Simulation summary

Q: What does AM05 give for Zr12MnCoTe4 (space group P-62m) (remark: doubtful: it includes the strain energy of another functional's geometry)?
A: The ΔH_f is -0.60 eV/atom.

Q: What does DFT-PBEsol give for GeHfIn2O7 (space group Cm, #8)?
A: The volume per atom is 14.0 Å^3/atom.

Q: What does MACE-MPA-0 (machine-learned potential) give for FePd3 (space group Fm-3m, #225)?
A: The ΔH_f is -0.01 eV/atom.
When FePd3 (Pm-3m) is measured, the formation enthalpy is -63.99 kJ/mol (high-temperature direct synthesis calorimetry).

Task: estimate the SCAN result for AlIn3P4 (space group R3m, #160).
Answer: calculated direct gap E_g,dir 1.474 eV
As measured, AlIn3P4 (alloy, P63mc) has a band gap of 2.05 eV (nanostructure, 300 K, cathodoluminescence).

Q: What does DFT-PBE give for NiAs-type molybdenum mononitride (space group P6_3/mmc, #194) (-1.2% uniaxial strain along [0001])?
A: The N(E) within ~0.2 eV of E_F is 0.468 states/eV per atom, the Fermi velocity averaged over the Fermi surface is 6.832 10⁵ m/s, the energy difference ΔE with respect to the unstrained lattice is 2.987 meV/atom and the stress along the uniaxial loading direction (positive for tension) is -7.853 GPa.

Q: What does DFT-PBEsol give for PdIn (space group Pm-3m)?
A: The volume per atom is 17.1 Å^3/atom.

Q: What does DFT-PBEsol give for Sr2ZrHfO6 (space group P4/mmm)?
A: The average electron effective mass is 0.48 m_e.

Task: estimate the DFT-PBE result for Al3As2GaSb2 (space group Fmm2, #42).
Answer: calculated energy band gap 0.49 eV